First-principles data

formula	space group	system	functional	remark	result	observed
CuGaO₂ (copper gallium oxide)	Pna2₁	-	DFT-PBEsol	-	length of lattice vector a 5.338 Å; b 6.444 Å; unit-cell edge length c 5.424 Å; crystallographic density D_x 5.884 g/cm3; average nearest-neighbour interatomic distance 1.877 Å; smallest interatomic separation 1.855 Å	a = 5.46, b = 6.61, c = 5.274 Å (293 K, diffraction, on the paper's own axes); CuGaO2 (R-3m): density = 6.034 g/cm³ (X-ray)
CdZn3SSe3	R3m	neutral Li interstitial, 32-atom cell	PBEsol+D3(BJ)	-	computed largest energy gap near the Fermi level 1.282 eV; computed energy gap between occupied and unoccupied states 0.000 eV	-
HfSe₃TeZr	Pm	2D sheet, 2 ML	PBE+D3(BJ)	-	E_vac − E_F 4.95 eV	-
MoReS4	Cm	sheet, 2 layers	DFT-PBE	-	density of states within about 0.2 eV of the Fermi energy 0.466 states/eV per atom	-
S₅SeZn₆	P3m1	neutral missing S atom (v_S) (site 4 of 5), 36-atom simulation cell	HSE06@PBE	-	computed largest energy gap near the Fermi level 2.416 eV; computed energy gap between occupied and unoccupied states 2.416 eV	-
Pd₂Si (palladium silicide)	P6̄2m	(101̄0) face, 11.2 Å thick film	DFT-PBEsol	-	density of states within about 0.2 eV of the Fermi energy 0.259 states/eV per atom	-
rhombohedral sodium niobate	R3c	(112̄0) face, 10.8 Å thick film	DFT (LDA)	-	E_vac − E_VBM 6.88 eV	-
MoReS2Se2	P21/m	-	PBE+D3(BJ)	-	cell volume per atom 18.3 Å^3/atom	-
S₃Se₂Zn₅	C2	(1 0 0) face, 8.6 Å thick film	DFT (LDA)	-	computed electronic band gap 1.40 eV	-
AuNa₃O	Pm3̄m	-	DFT-PBE	-	cell volume per atom 19.7 Å^3/atom	-
wurtzite copper(I) iodide	P6₃mc	(101̄0) face, 7.4 Å thick film	DFT-PBE	-	surface energy σ 0.08 J m-2	-
W2S3Se	C2/m	sheet, 1 layer	PBE+D3(BJ)	doubtful	E_vac − E_VBM 5.28 eV	-
C₆Si₅Sn	P3m1	neutral missing Si atom (v_Si) (site 2 of 5), 36-atom simulation cell	revPBE	doubtful: the moment doesn't fit the electron count, so bands are partly filled on this k-mesh	net spin magnetisation per cell 0.703 μ_B; largest single-site spin moment (m_max) 0.318 μ_B	-
AgInSn	P3m1	-	DFT-PBEsol	-	density of states within about 0.2 eV of the Fermi energy 0.365 states/eV per atom; ⟨v_F⟩ 10.50 10⁵ m/s; G_Hill 16.05 GPa; Young's modulus E in the Hill approximation 44.25 GPa; elastic modulus C11 71.60 GPa; elastic modulus C12 46.59 GPa	-
GaSe (gallium selenide)	-	Hg replacing Ga (Hg_Ga) in a sheet, biaxial strain ε_∥ = -1%, Hg doping level 12.5%	DFT-PBEsol	-	height difference Δz between the highest and lowest atoms 5.052 Å; average nearest-neighbor distance at the 4-coordinate dopant site 2.632 Å; change in the in-plane area per atom 0.000 %	-
B1 lithium fluoride	-	(0 0 1) face, 4.0 Å thick film	HSE06@PBE	-	computed electronic band gap 8.70 eV	bulk LiF (Fm-3m): band gap = 14.2 eV
SiO₂ (silica)	C2	As replacing O (As_O) (site 3 of 5), on 1 of 16 sublattice sites	PBE0	doubtful	computed largest energy gap near the Fermi level 3.230 eV	undoped SiO2 (amorphous, fused silica): band gap = 9.0 eV (298 K)
rhombohedral bismuth selenide	-	2D sheet, 3 ML	DFT-HSE06	-	computed electronic band gap 0.79 eV	Bi2Se3 (tetradymite-type, 6 quintuple layers, R-3m): optical gap = 0.5 eV (few layers, film, 6 layers, optical absorption)
Ti4Co4SbAs3	P-43m	Ta substituting for Ti (site 1 of 2), 1 in 8	DFT-r2SCAN	-	substitutional energy 1.67 eV	-
Mo₃Te₈W	Pm	Se replacing Te (Se_Te) (site 1 of 8), on 1 of 16 sublattice sites	rev-vdW-DF2	-	density of states within about 0.4 eV of the Fermi energy 0.345 states/eV per atom	-
Ba3ZrTi2O9	P-3m1	neutral O interstitial, 30-atom cell	DFT-PBEsol	-	net spin magnetisation per cell 2 μ_B; largest single-site spin moment (m_max) 1.047 μ_B	-
Mo2CuNiAl8	P4/mmm	-	EAM (force field)	-	maximum zone-centre vibrational frequency of the computational cell 297.7 cm-1; mixing energy relative to MoCuAl₄ and MoNiAl₄ in the I4/mmm structure -0.207 meV/atom	-
rhombohedral lanthanum aluminate	R3̄c	(112̄0) face, 10.7 Å thick film	DFT-PBEsol	-	computed electronic band gap 3.73 eV	bulk LaAlO3 (R-3c): band gap = 5.6 eV (single crystal, optical measurement)
molybdenum trioxide-II	P2₁/m	P replacing O (P_O) (site 2 of 3), on 1 of 24 sublattice sites	DFT-r2SCAN	doubtful: the moment doesn't fit the electron count, so bands are partly filled on this k-mesh	computed largest energy gap near the Fermi level 0.397 eV; computed energy gap between occupied and unoccupied states 0.000 eV	undoped MoO3 (α): band gap = 3.0 eV (approximate, reported values vary from 2.7 to 3.2 eV)